Simulation summary

SrHOBr (#186) was studied in MS-PBEl (remark: doubtful: it includes the strain energy of another functional's geometry), where its formation energy equals -2.00 eV per atom. 2H-NbTe₂ was studied in rev-vdW-DF2, where its mean atomic volume equals 27.5 Å³ per atom. In the lab, NbTe2 (C2/m) shows a volume of 26.20 Å³/atom (diffraction). the D019 Co₃Pt (0001) surface (#194) (4.1 Å thick layer) was studied in r2SCAN meta-GGA, where its average nearest-neighbor distance ⟨dNN⟩ equals 2.426 angstrom, its separation of the film's two opposite outermost atomic planes equals 2.210 angstrom and its minimum distance between any two atoms equals 2.384 angstrom. Within DFT (PBEsol), intermetallic Fe₉Al₂Ga (#164) is found to have a mean atomic volume of 11.7 Å³ per atom.